vdW-DF-cx run on ordered GeTe0.75Se0.25, nanosheet finished: computed energy band gap = 0.92 eV
PBE run on SnGe2 (P3m1), (11-20) surface, 6.3 Å film, hydrogen-capped finished: computed energy band gap = 1.00 eV
HSE06 run on orthorhombic Sr2PdO3 (Immm), (010) facet, 4.0 Å thick finished: computed energy band gap = 2.11 eV
LDA run on GaAlN2 (P3m1), (11-20) surface, 7.9 Å film finished: computed energy band gap = 1.99 eV
PBE run on tetragonal MgHg2 (I4/mmm), (110) facet, 13.8 Å thick finished: computed energy band gap = 0.00 eV [experimental value: bulk MgHg2 (tI6 (MoSi2), I4/mmm): band gap = 0 eV (a metal, no gap)]
WC run on L10 PtMn finished: computed energy band gap = 0.00 eV [experimental value: band gap = 0 eV (metallic, no gap)]
HSE06@PBE run on γ-GaSe (R3m) finished: computed energy band gap = 1.40 eV [experimental value: band gap = 2.0 eV]
revTPSS run on HfZrS4 (C2/m), sheet, 2 layers finished: computed energy band gap = 1.08 eV
HSE06 run on AlPO4 (P21) finished: computed energy band gap = 7.29 eV [experimental value: AlPO4 (phase not stated): optical gap = 8.1 eV]
rSCAN run on CsI (caesium iodide), (001)-cut slab, approximately 12 Å thick, with K on the outermost Cs sites finished: computed energy band gap = 4.07 eV
HSE06@PBE run on trigonal InGaAlP3 (P3m1), (11-20) facet, 5.9 Å thick finished: computed energy band gap = 1.20 eV
HSEsol run on monoclinic Na2Ag3Cl5 (C2/m) finished: computed energy band gap = 3.09 eV
HSE06@PBE run on monoclinic Si2GeN4 (P2_1/m), (010) facet, 5.9 Å thick finished: computed energy band gap = 2.96 eV
PBE run on monoclinic Al2GeSiO7 (Cm), (010) facet, 7.8 Å thick finished: computed energy band gap = 2.90 eV
PBEsol+D3(BJ) run on B2Te5 (I4/m), (100) surface, 7.6 Å film finished: computed energy band gap = 0.84 eV
r2SCAN run on Sr4As2O, (100)-cut slab, film thickness ~7 Å, plane indexed on the ordered lattice finished: computed energy band gap = 0.00 eV